Simulation summary

When cubic In<sub>3</sub>Zr [Pm-3m] is calculated with GGA-PBEsol, the computed band gap is 0.00 eV. When hexagonal TaScGeO [P-6m2] is calculated with WC (remark: doubtful: it includes the strain energy of another functional's geometry), the ΔH<sub>f</sub> is -1.17 eV/atom. We ran GGA-PBEsol on CdZnSeTe [P3m1] (-1% biaxial strain in the (0001) plane) (remark: without LO-TO splitting) and found that its highest optical phonon frequency at Γ is 186 cm⁻¹. When VW [I41/amd] (-4.5% biaxial strain in the (001) plane, other dimensions held) is calculated with PET-MAD-S 1.6 (machine-learned potential), the E<sub>strain</sub> is 90.86 meV/atom and the average in-plane stress (σ<sub>xx</sub> + σ<sub>yy</sub>)/2 (tensile > 0) is -24.18 GPa. We ran GGA-PBEsol on Co6ZrVGe5 [P-6m2] and found that its ρ<sub>calc</sub> is 8.645 g cm⁻³, its mean nearest-neighbour (NN) spacing is 2.444 Å, its a-axis lattice constant is 4.936 Å, its c is 7.820 Å and its average of the 6 shortest interatomic distances from the V site is 2.424 Å. We ran Stillinger-Weber (force field) on trigonal Cd<sub>2</sub>SeTe [P3m1] (remark: without LO-TO splitting) and found that its highest optical phonon frequency at Γ is 241 cm⁻¹. We ran vdW-DF-cx on BaNi2P2O8 [R-3] (+0.5% biaxial strain in the (10-10) plane) and found that its magnetic moment is 0.00 μB per atom. When an ultrathin sheet of Ge2SbAlS5 (strained -0.8% along both in-plane axes) is calculated with GGA-PBEsol (remark: doubtful), the valence band maximum below the vacuum level is 4.68 eV. We ran LAK on Zr6FeTeS [P-6] and found that its DOS near E<sub>F</sub> (about ±0.2 eV) is 0.718 states/eV per atom. When trigonal MgGeN<sub>2</sub> (magnesium germanium nitride) [P3m1] (+1% biaxial strain parallel to (0001)) is calculated with PBE+D3(BJ), the E<sub>strain</sub> is 2.203 meV/atom and the average in-plane stress (σ<sub>xx</sub> + σ<sub>yy</sub>)/2 (tensile > 0) is 3.031 GPa. We ran GGA-PBE on Si3Ge3N8 [Pm] (+3% shear strain between [100] and [010]) and found that its computed band gap is 3.07 eV. When hexagonal SiC (silicon carbide) [P6<sub>3</sub>/mmc] is calculated with rev-vdW-DF2, the lowest q = 0 optical phonon frequency ν<sub>opt</sub> (minus sign if imaginary) is 33.68 cm⁻¹. We ran GGA-PBE on monoclinic ScTaO<sub>4</sub> (scandium tantalate) [P2<sub>1</sub>/c] and found that its shortest center-to-vertex distance in the Sc coordination polyhedron is 2.063 Å and its first-shell Sc bond distance (max.) is 2.244 Å. We ran GGA-PBEsol on monoclinic TaW<sub>2</sub>ZrSi<sub>4</sub> [Pm] and found that its ΔH<sub>f</sub> is -0.35 eV/atom. We ran PET-OMat-S (machine-learned potential) on Ge3S2Se [Immm] and found that its lowest q = 0 optical phonon frequency ν<sub>opt</sub> (minus sign if imaginary) is -126.1 cm⁻¹. When rhombohedral Al<sub>5</sub>P<sub>3</sub>As<sub>2</sub> [R3m] is calculated with GFN1-xTB (tight binding) (remark: without LO-TO splitting), the highest optical phonon frequency at Γ is 426 cm⁻¹. We ran rev-vdW-DF2 on trigonal Ga<sub>4</sub>Hg<sub>4</sub>SSe<sub>7</sub> [P3m1] (pressurized to 2 GPa) and found that its V/N is 23.9 Å³ per atom. When hexagonal CuAl [P-6m2] (+2% strain along [1-100], no Poisson relaxation) is calculated with GGA-PBEsol (remark: without LO-TO splitting), the highest optical phonon frequency at Γ is 327 cm⁻¹. When orthorhombic dimolybdenum carbide is calculated with GGA-PBE (remark: doubtful: it includes the strain energy of another functional's geometry), the ΔH<sub>f</sub> is -0.18 eV/atom. Measurements on it find a formation enthalpy of -52.3 kJ/mol (orthorhombic, 298 K). We ran r²SCAN on tetragonal Cr<sub>2</sub>TeO<sub>6</sub> [P4<sub>2</sub>/mnm] and found that its magnetic moment is 0.00 μB per atom. When BaMg2Bi2 [P-3m1] (-3% biaxial strain in the (0001) plane) is calculated with PET-OMAD-S+D3(BJ) (machine-learned potential), the V/N is 30.6 Å³ per atom. Experimentally, unstrained BaMg2Bi2 (P-3m1) has a volume of 33.63 Å³/atom (diffraction). When orthorhombic TaGaCd<sub>2</sub>As<sub>4</sub> [Pmm2] is calculated with r²SCAN, the lowest q = 0 optical phonon frequency ν<sub>opt</sub> (minus sign if imaginary) is 38.50 cm⁻¹. We ran r²SCAN on tetragonal RhHf<sub>2</sub> [I4/mcm] and found that its V/N is 19.3 Å³ per atom. We ran GGA-PBE on rhombohedral In<sub>2</sub>Ag [R3m] (pressurized to 2 GPa) and found that its a-axis lattice constant is 3.360 Å, its c is 21.00 Å, its ρ<sub>calc</sub> is 8.190 g cm⁻³, its mean nearest-neighbour (NN) spacing is 2.947 Å, its shortest center-to-vertex distance in the In coordination polyhedron is 2.945 Å and its first-shell In bond distance (max.) is 3.360 Å. When hexagonal HfTaSe<sub>4</sub> [P-6m2] is calculated with PBE+D3(BJ), the ΔH<sub>f</sub> is -0.97 eV/atom. When Ti2Ga [P63/mmc] is calculated with PW91, the computed band gap is 0.00 eV. When Pd2InBi [Pmn21] (on the lattice of Pd2InSb) is calculated with r²SCAN, the DOS near E<sub>F</sub> (about ±0.2 eV) is 0.283 states/eV per atom. We ran PBE+D3(BJ) on hexagonal MoTiS<sub>4</sub> [P-6m2] (uniaxial strain ε = +1.5% along [1-100]) and found that its a-axis lattice constant is 3.252 Å, its c is 11.83 Å, its ρ<sub>calc</sub> is 4.211 g cm⁻³, its mean nearest-neighbour (NN) spacing is 2.411 Å, its shortest center-to-vertex distance in the Ti coordination polyhedron is 2.409 Å and its first-shell Ti bond distance (max.) is 2.413 Å. When rhombohedral Al<sub>5</sub>P<sub>4</sub>As [R3m] is calculated with AM05, the conduction-band effective mass is 0.33 mₑ. When orthorhombic Pd<sub>2</sub>GeSi [Pmma] is calculated with optB88-vdW, the V/N is 15.8 Å³ per atom. We ran LDA+U on Li2NiW2O8 [P-1] (-1.5% biaxial strain in the (010) plane) and found that its largest local magnetic moment (spin contribution) is 1.768 Bohr magnetons. As measured, Li2NiW2O8 (P-1) has an ordered moment of 1.8 μB (for Ni, at 1.5 K, by neutron diffraction, on a powder). We ran HSE06@PBE on orthorhombic Au<sub>2</sub>Cs<sub>2</sub>Br<sub>5</sub>Cl [Fmm2] (+1.5% biaxial strain parallel to (001)) and found that its computed direct band gap is 1.465 eV.